First-principles data

Task: estimate the r2SCAN meta-GGA result for B1 Be1 Nb1 [P6₃/mmc] (spin-orbit: if heavy).
Answer: ρ(300 K) for 8 nm × 8 nm wire (r2SCAN, SOC-corrected where applicable) 45.7 μΩ-cm

In the lab, Si3N4 (P63/m) shows a thermal conductivity of 180 W/(m K) (along c, 300 K).
Q: What does r2SCAN meta-GGA give for β-silicon nitride [P6₃/m] (temperature: 300)?
A: The κ_L along c at 300 K (r2SCAN-BTE) is 318.51 W/m·K.

Q: What does AMSET without the carriers' screening of phonons (r2SCAN's bands fitted to HSE06's, with spin-orbit coupling) give for Au1 Ba2 P1 [Fm-3m] (temperature: 600, bands: hse06, carriers: electrons, doping: 19)?
A: The μ_n at 600 K from AMSET is 114 cm² V⁻¹ s⁻¹, the electron mobility μ_e at 600 K along the second-highest-mobility axis (AMSET) is 114 cm² V⁻¹ s⁻¹, the POP share of the total electron scattering rate at 600 K (pure crystal) is 96 %, the electron POP scattering rate at 600 K (undoped crystal) is 77.6 per ps, the AMSET carrier mobility at an n-type doping level of 10¹⁹ cm⁻³ and T = 600 K is 106 cm² V⁻¹ s⁻¹ and the σ (AMSET, n_e = 10¹⁹ cm⁻³, T = 600 K) is 170 S/cm.

Q: What does r2SCAN meta-GGA give for yttrium oxytelluride [I4/mmm]?
A: The net magnetization is 0.00 μ_B/atom.

Task: estimate the G0W0 from r2SCAN (with r2SCAN's spin-orbit coupling added) result for Ag1 S2 Sc1 [P3m1].
Answer: calculated lowest direct energy gap at the G0W0 level including spin–orbit interaction 3.29 eV and calculated energy difference between the lowest direct and fundamental quasiparticle gaps (G₀W₀ including spin–orbit coupling) 0.43 eV

Q: What does r2SCAN+U give for Bi1 Lu3 Mo2 O12 [P2]?
A: The κ_L along a at 300 K (BTE, r2SCAN+U) is 1.71 W/m·K, the b-axis κ_L at 300 K from the phonon BTE with r2SCAN+U is 1.82 W/m·K, the c-axis lattice thermal conductivity at 300 K from the Boltzmann transport equation with r2SCAN+U is 1.68 W/m·K, the phonon thermal conductivity κ_ph in the direction where it is highest, from the Boltzmann equation with r2SCAN+U at 300 K is 1.83 W/m·K, the phonon mean free path at 50% cumulative lattice thermal conductivity at 300 K (BTE, r2SCAN+U) is 23.4 nm and the r2SCAN+U BTE mean phonon thermal conductivity at 300 K neglecting phonon-isotope scattering is 1.71 W/m·K.

Q: What does r2SCAN meta-GGA give for Hg2 Te1 [P-3m1]?
A: The net magnetization is 0.00 μ_B/atom.

Q: What does r2SCAN meta-GGA give for TeSe3 [P3121] (carriers: holes, per-atom: 0.1)?
A: The r2SCAN superconducting transition temperature at a doping of 0.1 holes per atom is 3.0 K, the superconducting critical temperature T_c at a hole doping of 0.1 per atom (anisotropic theory, r2SCAN) is 3.0 K, the EPC constant λ at a p-type doping level of 0.1 holes/atom (r2SCAN) is 0.79 and the r2SCAN ω_ln for hole doping of 0.1 per atom is 6.0 meV.

Q: What does r2SCAN meta-GGA give for Ir2 O6 Sr1 [C2/m]?
A: The G is 41 GPa and the modulus of elasticity in tension is 109 GPa.

Task: estimate the r2SCAN meta-GGA result for the Mg1 O15 Zr7(11-3) surface [P-1].
Answer: VBM depth below vacuum 6.80 eV

Task: estimate the r2SCAN meta-GGA result for Ca2 Cu3 O6 Y1 [C2/m].
Answer: ρ 5.38 g/cc, signed distance to the hull of all other phases (positive above) 69 meV/atom, cohesive energy per atom 5.23 eV/atom and DOS at the Fermi level 0.14 per eV per atom

Q: What does r2SCAN+rVV10 give for the Ba3 Pb1 Se4(310) surface [Pm-3m]?
A: The surface energy γ is 0.51 J m⁻².